DFT results

With LDA, we obtain for L21 FeCo₂Ge (at 7.5 GPa) a mean Fermi speed of 2.363 10⁵ m/s and a max. atomic spin moment ms of 2.692 Bohr magnetons.
With MACE-MPA-0 (machine-learned potential), we obtain for silver antimony telluride (R3̄m, #166) a V/N of 28.9 A^3/atom. Measurements on AgSbTe2 (P4/mmm) find a volume of 27.91 Å³/atom (293 K, diffraction).
Calculations on Ba₂TiSnO₆ (P4/mmm, #123) (+1.5% uniaxial strain along [100], other dimensions held) with GGA-PBEsol yield a calculated VBM–CBM gap of 1.79 eV.
With LDA, we obtain for PbSiP2 (P3m1) (-1.5% biaxial strain in the (0001) plane, other dimensions held) an electronic density of states near the Fermi level (within about 0.2 eV) of 0.126 states/eV per atom.